Nb6Cr8Co8Ge7 (Fm-3m) by PBE => volume 13 Å³/atom
monoclinic Ba2BiTaO6 by GW (G0W0@HSE06) => onset of strong absorption (10 per μm) 4.514 eV, reflectance at 589 nm 14.32 %, refractive index at 589 nm 2.218, extinction coefficient at 589 nm 0.000, refractive index at 193 nm 2.819, extinction coefficient at 193 nm 1.256
gamma-elemental iron, under uniaxial strain of -1.5% in the [110] direction, other dimensions fixed by AM05 => calculated band gap 0.0 eV [experimental value: unstrained Fe (gamma, Fm-3m): band gap = 0 eV (metallic, no gap)]
Be2PN3 (Cmc21) by MVS => calculated smallest direct gap 5.967 eV
Y3Tl (Pm-3m), +1.5% biaxial strain parallel to (111) by LDA => lowest optical phonon at the zone centre (negative if imaginary) 83.94 cm⁻¹
TiTaSe4 (C2/m), on the lattice of HfTaSe4 by vdW-DF-C09 => density of states within about 0.2 eV of the Fermi level 0.566 states/eV per atom
Ac4SiGeI4 (P2/m), +2.4% biaxial strain in the (001) plane by rev-vdW-DF2 => volume 42 Å³/atom
RhCo5Ni4 (P3m1), -2.25% biaxial strain in the (0001) plane, other dimensions held by MS-PBEl => density of states within about 0.2 eV of the Fermi level 0.766 states/eV per atom, spin polarisation near the Fermi level -54.74 %, largest spin moment on one atom 1.907 μB
KVSe2 (P63/mmc), lattice fixed to that of KNbSe2 by LDA => elastic constant C33 113.6 GPa, elastic constant C44 33.53 GPa, Poisson's ratio (Hill average) 0.201, longitudinal speed of sound in a polycrystal 4.471 km/s, transverse speed of sound in a polycrystal 2.736 km/s, elastic Debye temperature 323.5 K
Co4PtNi3 (C2/m), -0.75% biaxial strain parallel to (100) by r2SCAN => magnetic moment 1.2 μB/atom
CsRb3P2Br10 (Pmm2), at a pressure of 0.5 GPa by r2SCAN+D3(BJ) => volume 34 Å³/atom
TiMnSb (P4/nmm), strained +2.25% in shear between [001] and [100] by r2SCAN => mean distance to the nearest neighbour 2.559 Å, shortest distance from Sb to its first shell of neighbours 2.627 Å, longest distance from Sb to its first shell of neighbours 3.110 Å
mercuric molybdate (HgMoO4) (C2/c) by TASK => calculated smallest direct gap 3.197 eV
VMoSe3Te (Cm) by OFR2 => density of states within about 0.2 eV of the Fermi level 0.471 states/eV per atom
ZrNb2Pt (Ama2), at a pressure of 6 GPa by HSE06 => calculated band gap 0.0 eV
Tilden's reagent (NOCl) (Pnma) by LDA => shear modulus (Hill average) 8.74 GPa, Young's modulus (Hill average) 22.84 GPa, Poisson's ratio (Hill average) 0.307
C4H4FN3O (P21/c), at a pressure of 2 GPa by LDA => calculated smallest direct gap 3.214 eV
Mn3ZnC2 (P63/mmc), ferromagnetic order by r2SCAN => calculated band gap 0.0 eV
NaGaTe2 (Cccm) by PBEsol => formation energy -0.5 eV/atom
bismuth selenide iodide (BiSeI) (P21/m) by HSE06+D3 => calculated band gap 1.9 eV [experimental value: BiSeI (Pnma): band gap = 1.31 eV (single crystal, optical measurement)]
Pd2Al (P63/mmc) by r2SCAN => volume 14 Å³/atom
Ti3Pd5 (P4/mmm), under uniaxial strain of +2.4% in the [100] direction, other dimensions fixed by SOGGA => density of states within about 0.2 eV of the Fermi level 0.666 states/eV per atom, energy relative to the unstrained cell 5.392 meV/atom, uniaxial stress, positive in tension 4.968 GPa
BaAlInPo4 (P4222) by PET-MAD-S 1.6 (machine-learned potential) => formation energy -0.8 eV/atom
Mn3Sn (Pm-3m) by r2SCAN+rVV10 (remark: not the ground state) => formation energy 0.0 eV/atom